{"formula": "trigonal CrMoCN", "sg": "P3m1", "case": "(0001)-plane biaxial strain: -2%", "xc": "DFT-PBEsol", "mean density of states in a window of roughly ±0.2 eV centred on E_F [states/eV per atom]": 0.461, "mean magnitude of the group velocity on the Fermi surface [10⁵ m/s]": 4.436, "E_strain [meV/atom]": 17.42, "average in-plane normal stress (+ tensile, − compressive) [GPa]": -15.67}
{"formula": "orthorhombic Ru2Co3Rh", "sg": "Pmm2", "xc": "DFT-PBEsol", "reflectance (589 nm) [%]": 76.05, "RI at 589 nm": 3.011, "optical constant k at λ = 589 nm": 5.848, "RI at 193 nm": 0.931, "optical constant k at λ = 193 nm": 2.187}
{"formula": "hexagonal In2Se", "sg": "P6_3/mmc", "case": "under 4 GPa", "xc": "DFT (r2SCAN)", "V/N [Å³/atom]": 25.3}
{"formula": "hexagonal MoN", "sg": "P6_3/mmc", "case": "+2.4% [1-100] uniaxial strain", "xc": "hybrid DFT (HSE06)", "mean density of states in a window of roughly ±0.2 eV centred on E_F [states/eV per atom]": 0.289, "E_strain [meV/atom]": 10.16, "uniaxial stress σ (positive in tension) [GPa]": 13.54}
{"formula": "cubic ZrFeRhIn", "sg": "F-43m", "xc": "DFT (r2SCAN)", "C44 [GPa]": 102.5, "Poisson's ratio (Voigt–Reuss–Hill average)": 0.274, "speed of sound (longitudinal, polycrystalline) [km s⁻¹]": 5.679, "shear sound speed (polycrystalline) [km s⁻¹]": 3.171, "elastic Debye temperature θ_D [K]": 416.6}
{"formula": "W3TaB4", "sg": "Amm2", "case": "+1% biaxial strain in the (100) plane", "xc": "BEEF-vdW", "mean density of states in a window of roughly ±0.2 eV centred on E_F [states/eV per atom]": 0.334}
{"formula": "monoclinic Ga2BiO5", "sg": "C2/c", "xc": "DFT-PBEsol", "V/N [Å³/atom]": 11.9}
{"formula": "cubic Ba3BiO", "sg": "Pm-3m", "case": "(111)-plane biaxial strain: -1%", "xc": "vdW-DF3-opt1", "mean density of states in a window of roughly ±0.2 eV centred on E_F [states/eV per atom]": 0.516, "E_strain [meV/atom]": 1.698, "average in-plane normal stress (+ tensile, − compressive) [GPa]": -0.822}
{"formula": "orthorhombic SnBr2", "sg": "Pnma", "measured": "a = 8.394, b = 4.237, c = 10.525 Å (X-ray powder diffraction, on the paper's own axes), density 4.92 g/cm³", "xc": "r²SCAN+rVV10", "unit cell dimension a [angstrom]": 8.567, "length of lattice vector b [angstrom]": 4.188, "lattice parameter c [angstrom]": 10.45, "crystallographic density D_x [g/cm³]": 4.936, "average nearest-neighbor distance ⟨d_NN⟩ [angstrom]": 2.813}
{"formula": "hexagonal Hf4GaGeB2", "sg": "P-6m2", "case": "constrained to the Hf4GaGeC2 lattice", "xc": "DFT-PBEsol", "computed band gap E_g [eV]": 0.00}
{"formula": "monoclinic Y3ScGa2Se6", "sg": "Cm", "xc": "PET-OMAD-S (machine-learned potential)", "V/N [Å³/atom]": 23.2}
{"formula": "tetragonal Ti3Fe2Pd", "sg": "P4/mmm", "xc": "DFT (r2SCAN)", "compression modulus [GPa]": 189}
{"formula": "TiNb4", "sg": "C2/m", "xc": "r²SCAN+SOC", "V/N [Å³/atom]": 17.8}
{"formula": "tetragonal CsAgC2", "sg": "P4_2/mmc", "xc": "WC", "remark": "doubtful: it includes the strain energy of another functional's geometry", "E_f [eV atom⁻¹]": 0.40}
{"formula": "BaAgAsS4", "sg": "I-4", "xc": "SevenNet-0 (machine-learned potential)", "C11 [GPa]": 43.05, "C12 [GPa]": 22.53, "C13 [GPa]": 18.49, "C33 [GPa]": 17.73, "C44 [GPa]": -8.71}
{"formula": "C10H12N2O4", "sg": "P-1", "xc": "HSE06+D3(BJ)", "computed band gap E_g [eV]": 5.33}